How well do first-principles methods describe double perovskite Mn2CrSbO6?

### Volume
| source | value | notes |
|---|---|---|
| r2SCAN+U+rVV10 | 10.56 Å³/atom | calculated |
| r2SCAN+U | 10.64 Å³/atom | calculated |
| r2SCAN | 10.56 Å³/atom | calculated |
| PBE+U | 11.1 Å³/atom | calculated |
| expt. | 10.63 Å³/atom | 300 K, diffraction |